Compound & Symmetry & System & Theory & Remark & Result & measured \\
\hline
CsK2Br3 & Immm & at 6 GPa & r2SCAN & without LO-TO splitting & ω$_{max}$(Γ) 187 1/cm & - \\
PdInSb & P4/nmm & - & HSE06 & doubtful: it includes the strain energy of another functional's geometry & ΔE$_{f}$ -0.44 eV/atom & - \\
WTiZrSnS8 & P-1 & - & HSEsol & doubtful: the cell and its end members may not have kept one structure & formation energy referenced to the C2/m phases of WTiSn$_{2}$S$_{8}$ and WTiZr$_{2}$S$_{8}$ -1.981 meV/atom & - \\
NiPdIn$_{4}$ & P4/mmm & - & r2SCAN & - & ρ$_{ph}$(300 K) in the ab plane 5.891 μΩ·cm; c-axis resistivity due to electron-phonon scattering at room temperature 7.154 μΩ·cm; dimensionless electron–phonon coupling λ$_{el}$-ph 0.306; average distance an electron travels between collisions at room temperature 15.68 nm & - \\
NaInSe$_{2}$ & I$\bar{4}$2d & on the lattice of NaGaSe2 & HSE06 & - & computed VBM–CBM gap 2.57 eV & - \\
TiPdGe & P$\bar{6}$2m & -0.5% uniaxial strain along [11-20] & r2SCAN & - & D(E) averaged from about 0.2 eV below to about 0.2 eV above E$_{F}$ 0.500 states/eV per atom; strain energy E$_{s}$ 0.251 meV/atom; uniaxial tensile stress (negative in compression) -0.789 GPa & - \\
SrInFeF$_{6}$ & P3m1 & - & SevenNet-0 (machine-learned potential) & - & average volume per atom 13.8 Å3/atom & - \\
FeSbS & P2$_{1}$/c & - & PET-OMat-S (machine-learned potential) & - & average volume per atom 16.6 Å3/atom & volume 16.59 Å³/atom (diffraction) \\